First-principles data

formula & symmetry & case & lab value & functional & result \\
\hline
HfSi2 & Fddd & - & HfSi2 (Cmcm): volume = 16.23 Å³/atom (diffraction) & PBEsol & volume per atom 15.8 Å³ per atom \\
TaSiC2 & No. 156 & (10-10) biaxial strain, ε = -0.5% & - & RPBE & density of states N(E) averaged over approximately EF ± 0.4 eV 0.314 states/eV per atom \\
ScGaN2 & P4/mmm & -0.8% uniaxial strain along [110] & - & optB88-vdW & energy difference ΔE with respect to the unstrained lattice 0.670 meV per atom; σ_uniaxial (tensile > 0) -2.357 GPa \\
AlTaO4 & No. 141 & - & - & r2SCAN & modulus of rigidity (Hill average) 102.8 GPa; isotropic Young's modulus in the Voigt–Reuss–Hill (VRH) scheme 273.1 GPa; second-order elastic constant C11 509.0 GPa; second-order elastic constant C12 117.9 GPa; second-order elastic constant C13 169.5 GPa \\